Calculated properties

At the r²SCAN level, Bi2PtSe [#166] shows a lattice constant a of 4.011 angstrom and a unit cell dimension c of 21.84 angstrom.

At the r²SCAN level, SnGe10Si [#8] shows a lattice constant a of 15.06 angstrom, a b-axis lattice constant of 4.035 angstrom and a unit cell dimension c of 9.655 angstrom.

According to r2SCAN+D3(BJ), Sb_{Ge} in orthorhombic copper germanate [#51] (with 25% antimony) (remark: not the ground state; doubtful) has a lattice constant a of 8.031 angstrom and a volume change per atom of 2.005 %.

According to r²SCAN, Hg_{Cd} in ordered Cd0.25Zn0.75S0.25Te0.75 [#6] (1/4 substitution) has a lattice constant a of 7.007 angstrom, a b-axis lattice constant of 4.285 angstrom, a unit cell dimension c of 7.384 angstrom, an avg. dopant–NN distance (4 neighbors) of 2.734 angstrom and a volume change per atom of 0.099 %.

At the r²SCAN level, Ti2AgCu3 [P3m1] shows a lattice constant a of 2.722 angstrom and a unit cell dimension c of 13.37 angstrom.

According to r²SCAN, Zn substituting for Si in Sc5Si2Bi [Fmmm] (1 in 8) has a lattice constant a of 10.43 angstrom, a b-axis lattice constant of 10.35 angstrom, a unit cell dimension c of 12.67 angstrom, an avg. dopant–NN distance (9 neighbors) of 2.823 angstrom and a volume change per atom of 0.297 %.

At the r²SCAN level, MgWN2 [P63/mmc] shows a lattice constant a of 2.913 angstrom, a unit cell dimension c of 10.56 angstrom, a calculated density of 10.10 g/cc, a mean nearest-neighbour distance of 2.133 angstrom and an average distance between W and its 6 nearest neighbours of 2.128 angstrom. Experimentally, it has a = 2.911, c = 10.586 Å (laboratory powder XRD).

At the r²SCAN level, Sn2Co3Sc2 [#8] shows a lattice constant a of 7.493 angstrom, a b-axis lattice constant of 4.327 angstrom, a unit cell dimension c of 7.449 angstrom, a calculated density of 7.357 g/cc, a mean nearest-neighbour distance of 2.621 angstrom and an average distance between Co and its 11 nearest neighbours of 2.749 angstrom.

At the r²SCAN level, Ga_{Zn} (next to 2 S and 2 Se) in ordered Cd0.4Zn0.6S0.4Se0.6 [#44] (1/9 substitution) shows a lattice constant a of 4.080 angstrom, a b-axis lattice constant of 4.054 angstrom, a unit cell dimension c of 29.00 angstrom, an avg. dopant–NN distance (4 neighbors) of 2.517 angstrom and a volume change per atom of 1.405 %.

According to HSE06, ordered AgGaS0.5Te1.5 [#5] has a lattice constant a of 13.05 angstrom, a b-axis lattice constant of 6.293 angstrom, a unit cell dimension c of 6.162 angstrom, a calculated density of 5.648 g/cc, a mean nearest-neighbour distance of 2.502 angstrom and a β angle of the conventional unit cell of 116.5 °.

According to HSE06, Cd_{Hg} (site 2 of 2) in ordered Mg0.25Hg0.5Zn0.25S [#156] (with 25% cadmium) has a lattice constant a of 4.052 angstrom, a unit cell dimension c of 13.25 angstrom, an avg. dopant–NN distance (4 neighbors) of 2.524 angstrom and a volume change per atom of -0.240 %.

At the r²SCAN level, Hf3Si [Pm-3n] shows a lattice constant a of 5.372 angstrom.

According to r²SCAN, Zn_{Cd} (site 3 of 3) in Cd7S4Se3 [#146] (1/14 substitution) has a lattice constant a of 10.43 angstrom, a unit cell dimension c of 9.618 angstrom and a volume change per atom of 0.049 %.

At the r²SCAN level, FeMn4Ge3 [#162] shows a lattice constant a of 7.197 angstrom and a unit cell dimension c of 4.952 angstrom.

According to r²SCAN, I substituting for Se (5-fold site) in KZrSe2F [P21/m] (1 in 16) has a lattice constant a of 7.658 angstrom, a b-axis lattice constant of 3.891 angstrom, a unit cell dimension c of 9.109 angstrom, an avg. dopant–NN distance (2 neighbors) of 3.041 angstrom and a volume change per atom of 1.207 %.

According to PBEsol, AlGa2As3 [#119] (-1.2% biaxial strain in the (001) plane) has a lattice constant a of 3.963 angstrom and a unit cell dimension c of 17.29 angstrom.

At the r²SCAN level, GaNi2La [#166] shows a lattice constant a of 4.170 angstrom and a unit cell dimension c of 14.51 angstrom.

According to r²SCAN, Ta_{Zn} in kesterite ZnCu2GeTe4 (1/4 substitution) has a lattice constant a of 6.056 angstrom, a unit cell dimension c of 12.08 angstrom, an avg. dopant–NN distance (4 neighbors) of 2.647 angstrom and a volume change per atom of 1.805 %.

At the r²SCAN level, S_{Te} in nickel(II) telluride (NiTe) [#160] (1/15 substitution) shows a lattice constant a of 10.39 angstrom, a unit cell dimension c of 3.589 angstrom, an avg. dopant–NN distance (5 neighbors) of 2.389 angstrom and a volume change per atom of -1.853 %.

According to r2SCAN+rVV10, Pt2MoSe5Te [#8] has a lattice constant a of 6.165 angstrom, a b-axis lattice constant of 11.13 angstrom, a unit cell dimension c of 6.422 angstrom, a calculated density of 8.023 g/cc, a mean nearest-neighbour distance of 2.482 angstrom and a β angle of the conventional unit cell of 108.7 °.

According to PBEsol, barium cuprate (BaCuO2) [#11] has a lattice constant a of 3.925 angstrom, a b-axis lattice constant of 4.008 angstrom, a unit cell dimension c of 8.412 angstrom, a calculated density of 6.010 g/cc, a mean nearest-neighbour distance of 2.054 angstrom and an average distance between Ba and its 7 nearest neighbours of 2.746 angstrom.

At the r²SCAN level, Pb_{Ag} in AgZr2 [#139] (1/9 substitution) shows a lattice constant a of 3.301 angstrom, a unit cell dimension c of 11.92 angstrom, an avg. dopant–NN distance (12 neighbors) of 3.183 angstrom and a volume change per atom of 1.603 %.

At the r²SCAN level, AgPd12Y3 [#123] shows a lattice constant a of 4.075 angstrom and a unit cell dimension c of 16.16 angstrom.

At the r²SCAN level, Sc6Sb2P [#189] shows a lattice constant a of 7.576 angstrom and a unit cell dimension c of 3.904 angstrom.